First-principles data

| crystal | symmetry | method | remark | result | lab value |
|---|---|---|---|---|---|
| CsLuCdTe3 | Cmcm | HSE06 | - | electronic permittivity 5.94; refractive index 2.44; birefringence 0.399; reflectance below the gap 0.175; electronic polarisability 32.2 Å³ per formula unit | - |
| Ba2 Mo1 O5 | I4mm | r2SCAN | - | electronic permittivity 3.43; ionic permittivity 12.5; refractive index 1.85; birefringence 0.096; reflectance below the gap 0.089; electronic polarisability 15.7 Å³ per formula unit | - |
| BiCdSe2I | C2/m | r2SCAN and r2SCAN+rVV10 | - | electronic permittivity 9.45; ionic permittivity 25.5; refractive index 3.07; birefringence 0.477; reflectance below the gap 0.259; electronic polarisability 25.7 Å³ per formula unit | - |
| Mg3HgS4 | Pmn21 | r2SCAN | - | electronic permittivity 4.52; ionic permittivity 3.79; refractive index 2.13; birefringence 0.028; reflectance below the gap 0.130; electronic polarisability 24.2 Å³ per formula unit | - |
| BaMn2(PO4)2 | R-3 | r2SCAN+U and HSE06 | - | electronic permittivity 3.01; ionic permittivity 7.44; refractive index 1.74; birefringence 0.034; reflectance below the gap 0.072; electronic polarisability 15.8 Å³ per formula unit | - |
| FePO4·2H2O | P21/c | HSE06 | - | electronic permittivity 2.89; refractive index 1.70; birefringence 0.045; reflectance below the gap 0.067; electronic polarisability 10.5 Å³ per formula unit | refractive index = 1.72 (phosphosiderite, at 589 nm, mean index), size of the birefringence = 0.046 (phosphosiderite, at 589 nm) |
| O8 Pb1 Se2 Tl2 | R-3m | r2SCAN and r2SCAN+rVV10 | has imaginary modes | electronic permittivity 4.01; refractive index 2.00; birefringence 0.005; reflectance below the gap 0.111; electronic polarisability 24.8 Å³ per formula unit; highest polar longitudinal frequency 901 cm-1 | - |
| barium orthotitanate | I4/mmm | r2SCAN | has imaginary modes | electronic permittivity 4.75; refractive index 2.18; birefringence 0.055; reflectance below the gap 0.138; electronic polarisability 14.2 Å³ per formula unit; highest polar longitudinal frequency 624 cm-1 | Ba2TiO4 (P21/c): refractive index = 1.891 (at 589 nm, least principal value) |
| Cd1 K4 P2 | R-3m | HSE06 | - | electronic permittivity 4.34; refractive index 2.08; birefringence 0.347; reflectance below the gap 0.123; electronic polarisability 31.1 Å³ per formula unit | - |
| Ga1 Ge1 Mo1 O6 | P4_2nm | HSE06 | - | electronic permittivity 5.14; refractive index 2.27; birefringence 0.164; reflectance below the gap 0.151; electronic polarisability 12.6 Å³ per formula unit | - |
| Li1 Mn1 O5 P1 | P-1 | r2SCAN+U and HSE06 | - | electronic permittivity 4.58; ionic permittivity 11.6; refractive index 2.14; birefringence 0.440; reflectance below the gap 0.132; electronic polarisability 10.3 Å³ per formula unit | - |
| orthorhombic perovskite strontium zirconate | Pnma | r2SCAN | - | electronic permittivity 4.25; ionic permittivity 31.3; refractive index 2.06; birefringence 0.009; reflectance below the gap 0.120; electronic polarisability 8.62 Å³ per formula unit | - |
| F4 Fe1 Mg1 | Cmmm | HSE06 | - | electronic permittivity 2.13; refractive index 1.46; birefringence 0.029; reflectance below the gap 0.035; electronic polarisability 4.54 Å³ per formula unit | - |
| SrCaHf2O6 | Pmc21 | r2SCAN | - | electronic permittivity 4.08; ionic permittivity 24.9; refractive index 2.02; birefringence 0.009; reflectance below the gap 0.114; electronic polarisability 16.0 Å³ per formula unit | - |
| Al1 Cl4 In1 | Pnma | r2SCAN and r2SCAN+rVV10 | has imaginary modes | electronic permittivity 3.15; refractive index 1.77; birefringence 0.053; reflectance below the gap 0.078; electronic polarisability 16.8 Å³ per formula unit; highest polar longitudinal frequency 525 cm-1 | - |
| Eu1 K1 Na1 O5 Ta1 | P4/nmm | r2SCAN and HSE06 | - | electronic permittivity 3.22; ionic permittivity 9.02; refractive index 1.79; birefringence 0.059; reflectance below the gap 0.081; electronic polarisability 13.5 Å³ per formula unit | - |
| defect chalcopyrite CdGa2Te4 | I-4 | HSE06 | - | electronic permittivity 8.23; refractive index 2.87; birefringence 0.024; reflectance below the gap 0.233; electronic polarisability 37.7 Å³ per formula unit | refractive index = 3 (spectroscopic ellipsometry) |
| Ba5 O2 P2 | Ima2 | HSE06 | - | electronic permittivity 5.90; refractive index 2.43; birefringence 0.093; reflectance below the gap 0.174; electronic polarisability 40.9 Å³ per formula unit | - |
| Bi2O2(SeO4) | Ccce | HSE06 | - | electronic permittivity 4.82; refractive index 2.20; birefringence 0.050; reflectance below the gap 0.140; electronic polarisability 16.8 Å³ per formula unit | - |
| lead(II) arsenate | P2_1/c | HSE06 | - | electronic permittivity 4.14; refractive index 2.03; birefringence 0.071; reflectance below the gap 0.116; electronic polarisability 24.4 Å³ per formula unit | refractive index = 2.14 (at 589 nm) |
| Ca3 O12 Sr1 V4 | Pm | HSE06 | - | electronic permittivity 5.80; refractive index 2.41; birefringence 0.119; reflectance below the gap 0.171; electronic polarisability 32.2 Å³ per formula unit | - |
| zircon-type tantalum borate | - | HSE06 | - | electronic permittivity 4.48; refractive index 2.12; birefringence 0.017; reflectance below the gap 0.128; electronic polarisability 6.81 Å³ per formula unit | - |
| LuTiO3 perovskite | - | HSE06 | - | electronic permittivity 4.80; refractive index 2.19; birefringence 0.084; reflectance below the gap 0.139; electronic polarisability 7.53 Å³ per formula unit | - |
| O5 Sc1 Ti2 | Cc | r2SCAN+U and HSE06 | - | electronic permittivity 5.29; ionic permittivity 17.0; refractive index 2.30; birefringence 0.135; reflectance below the gap 0.155; electronic polarisability 12.7 Å³ per formula unit | - |